Computed values

Crystal, Symmetry, Case, Method, Remark, Result, experimental value
Hg₃CdCa₄Ge₄, "I4̄2m, No. 121", -, LAK, doubtful: it includes the strain energy of another functional's geometry, ΔEf -0.20 eV/atom, -
Pd₂B, "Pnnm, No. 58", "Al at the Pd position, 1 out of 16", AM05, -, DOS near EF (about ±0.4 eV) 0.246 states/eV per atom, -
Au₃Zr, "Pmmn, No. 59", -, r²SCAN+SOC, -, DOS near EF (about ±0.2 eV) 0.452 states/eV per atom, -
NiYGe₃ (100), "Cmmm, No. 65", 4.0 Å slab, DFT (PBEsol), -, surface energy 1.31 J m⁻², -
Zn₆Te₅S, "P31m, No. 157", -, Stillinger-Weber (force field), -, vt (polycrystal) 2.138 km s⁻¹; elastic-constant Debye temperature TD 238.7 K, -
tetragonal CsO2, I4/mmm, "(001) surface, 14.3 Å film", r2SCAN meta-GGA, -, surface energy 0.14 J m⁻², -
CoCa₂TeO₆ (010), "P2₁/c, No. 14", 5.6 Å slab, WC, doubtful: it includes the strain energy of another functional's geometry, surface energy 0.99 J m⁻², -
Pd₂CeGe₂, "I4/mmm, No. 139", -, r2SCAN meta-GGA, -, DOS near EF (about ±0.4 eV) 1.108 states/eV per atom; spin polarization P close to the Fermi level 47.95 %; maximum spin magnetic moment on a single atom 0.885 μ_B, "ordered moment = 0.85 μB (ThCr2Si2-type tetragonal, powder, for Ce, 1.8 K, neutron diffraction)"
CdSiP₂, "I4̄2d, No. 122", -, HISS, -, orientationally averaged effective hole mass (harmonic average) 0.320 m0, hole mass = 0.7 m_e (chalcopyrite)
RhNb (001), "Pmma, No. 51", 4.8 Å slab, DFT (PBEsol), doubtful, DOS near EF (about ±0.2 eV) 0.884 states/eV per atom, -
PdY₂Ca, "P4/mmm, No. 123", "neutral vacancy on the Pd sublattice, 32-atom supercell, elemental reference states", HSE06 hybrid DFT, doubtful: it includes the strain energy of another functional's geometry, ΔEf 2.58 eV, -
Ga₃In, -, "(100)-cut slab, film thickness ca. 8 Å, Miller indices {110} in the underlying tetragonal lattice, Zn substitution at the outermost Ga positions", AM05, -, WF 3.98 eV, -
Ni3Cu2Ga, Cmmm, -, MACE-MPA-0 (machine-learned potential), -, lowest optical phonon frequency at Γ (imaginary shown as negative) 122.8 cm-1, -
Mg6IrZn, I4/mmm, "Sn substituting for Zn, 1 in 9", r2SCAN meta-GGA, doubtful, substitution energy 0.65 eV, -
Cu₂CoRu, "P4/mmm, No. 123", "Ag at the Ru position, 1 out of 9", HSE06 hybrid DFT, doubtful, net spin magnetisation per cell 30.2 μ_B, -
NbZr₅C₅, "C2/m, No. 12", -, SevenNet-0 (machine-learned potential), -, isotropic shear modulus μ (Hill approximation) 103.1 GPa; E_Hill 266.6 GPa; νH 0.293; polycrystalline longitudinal elastic wave velocity vl 7.326 km s⁻¹; vt (polycrystal) 3.961 km s⁻¹; elastic-constant Debye temperature TD 546.1 K, -